DFT (PBEsol) predicts that a Pb_In center (site 2 of 4) in In₄AlP₅ (Cm) (1 in 12) has a lattice constant a of 7.130 Å, a lattice constant b of 4.112 Å, a lattice constant c of 17.04 Å, a mean distance from the doped site to its 4 nearest neighbours of 2.680 Å and a change in volume per atom of 1.621 %. PET-OMAD-S (machine-learned potential) predicts that AgTaS3 (Cmcm) has a volume of 17.9 Å³ per atom. Experiment gives it a volume of 18.39 Å³/atom (diffraction). PET-OMAD-S (machine-learned potential) gives Sn₂Si₄C₃Ge₃ (P3m1) a formation energy of 0.39 eV per atom. DFT (PBEsol) predicts that CrNbO₄ (chromium niobate) (I4₁md) has a calculated band gap of 0.62 eV. Experimentally, CrNbO4 (alloy, P42/mnm) has a band gap of 2.39 eV (UV-vis diffuse reflectance). PBE+D3(BJ) predicts that an atomically thin sheet of NiBNBi (P4/nmm) (1 layer) (remark: doubtful: the k-mesh, or the interpolation on it, may be too coarse) has a density of states within about 0.2 eV of the Fermi level of 0.218 states/eV per atom. DFT (PBE) predicts that ZrTiSi4 (Amm2) has a lattice constant a of 3.626 Å, a lattice constant b of 3.623 Å and a lattice constant c of 14.24 Å. MACE-MPA-0 (machine-learned potential) gives W₃Ti₂SiC₆ (P-62m) (remark: doubtful: the cell and its end members may not have kept one structure) an energy of mixing from WSiC2 and WTiC2 in the P3m1 structure of 66.57 meV/atom. DFT (PBEsol) predicts that the (100) face of LaCu₂Si₂ (I4/mmm) (6.2 Å film) has a work function of 3.93 eV. DFT (PBEsol) predicts that the (010) face of InAlPAs (Pm) (10.2 Å film) has a mean distance to the nearest neighbour of 2.432 Å, a distance between the film's outermost nuclei of 8.684 Å and a shortest distance between two atoms of 2.334 Å. PBE+D3(BJ) gives PtPBr (P3m1) (remark: without LO-TO splitting) a highest zone-center phonon frequency of 377 cm⁻¹. DFT (PBEsol) predicts that Na4TlCl4Br (R-3m) has an elastic constant C13 of 18.81 GPa, an elastic constant C33 of 40.78 GPa, an elastic constant C44 of 17.39 GPa, a Poisson's ratio (Hill average) of 0.278, a longitudinal speed of sound in a polycrystal of 3.439 km/s and a transverse speed of sound in a polycrystal of 1.909 km/s. DFT (r2SCAN) predicts that Pb substituting for Sc in YSc2InN4 (I4/mmm) (1 in 8) has a lattice constant a of 4.705 Å, a lattice constant c of 9.307 Å, a mean distance from the doped site to its 6 nearest neighbours of 2.485 Å and a change in volume per atom of 2.243 %. DFT (PBE) gives NaSbSSe (R3m) a volume of 24.8 Å³ per atom. DFT (PBEsol) gives spinel MnIn₂O₄ (remark: not the ground state) a volume of 13.1 Å³ per atom. MACE-MPA-0 (machine-learned potential) predicts that La₈O₄Se₃S₅ (P1) has a shear modulus (Hill average) of 30.24 GPa, a Young's modulus (Hill average) of 79.23 GPa, a highest zone-centre vibration of the computed cell of 387.6 cm⁻¹, an energy of mixing from La2OSe2 and La2OS2 in the P21/c structure of 6.774 meV/atom, a Poisson's ratio (Hill average) of 0.310 and a longitudinal speed of sound in a polycrystal of 4.445 km/s. DFT (PBEsol) gives the (11-20) face of SnSi₂Ge₃ (P3m1) (4.1 Å film, hydrogen-capped) a distance between the film's outermost nuclei other than H of 2.145 Å and a shortest distance between two atoms other than H of 2.389 Å. DFT (PBE) predicts that SnSi₅C₆ (P3m1) has a calculated widest gap near the Fermi level of 0.778 eV and a calculated gap between filled and empty levels of 0.778 eV. DFT (PBE) gives Sr₂CuO₄ (I4/mmm) a formation energy of -1.90 eV per atom. DFT (PBE) predicts that a Vac_Zn× center (next to 3 S and 1 Se) in Zn₃SSe₂ (P6₃mc) (36-atom cell) (remark: doubtful: the moment doesn't fit the electron count, so bands are partly filled on this k-mesh) has a calculated widest gap near the Fermi level of 1.300 eV and a calculated gap between filled and empty levels of 0.000 eV. WC predicts that alpha-chromium metal (remark: doubtful) has a density of states within about 0.4 eV of the Fermi level of 0.734 states/eV per atom. hybrid DFT (HSE06) predicts that the (100) face of LaSi₂TaO₈ (I-4m2) (3.4 Å film) has a calculated smallest direct gap of 3.275 eV. SevenNet-0 (machine-learned potential) gives a neutral Ge vacancy (site 2 of 2) in Ge3Si3N8 (C2) (28-atom cell, from the pure elements) a formation energy of 8.31 eV. DFT (PBE) predicts that rhombohedral Sb (R-3m) has a volume of 31.9 Å³ per atom. When it is measured, the volume is 30.21 Å³/atom (299 K, diffraction). DFT (LDA) predicts that an atomically thin sheet of GaS (gallium(II) sulfide) (R-3m) (4 layers) has an ionization potential of 5.73 eV. In the lab, GaS (P63/mmc) shows an ionisation energy of 6.5 eV. DFT (PBEsol) predicts that the (100) face of FeB-type titanium monosilicide (Pnma) (12.9 Å film) has a surface energy of 2.62 J/m². DFT (PBEsol) gives the (11-20) face of ScInAlN₃ (P3m1) (7.8 Å film) an electron affinity of 3.89 eV. DFT (PBE) predicts that the (11-20) face of GeSi₄C (P3m1) (5.4 Å film) has a work function of 4.69 eV. DFT (PBEsol) predicts that a neutral Se vacancy (site 3 of 5) in Pb5Sn3Se8 (P2/m) (32-atom cell, from the pure elements) (remark: doubtful) has a formation energy of 2.24 eV. DFT (PBE) gives the (001) face of Al₂Cu (Immm) (16.6 Å film) (remark: doubtful: it includes the strain energy of another functional's geometry) a surface energy of 0.93 J/m². DFT (PBE) gives the (10-10) surface of 6H-ZnS (P63mc) (4.4 Å film) an electron affinity of 4.22 eV. Measurements on ZnS (phase not stated) find an electron affinity of 3.8 eV. DFT (LDA) predicts that the (110) face of diamond cubic silicon (Fd-3m) (9.6 Å film, hydrogen-capped) has an ionization potential of 4.80 eV. HSE06@PBE gives the (100) surface of HfO2 (Pca21) (10.5 Å film) an electron affinity of 2.37 eV. In experiments on HfO2 (phase not stated), the electron affinity is 2.7 eV.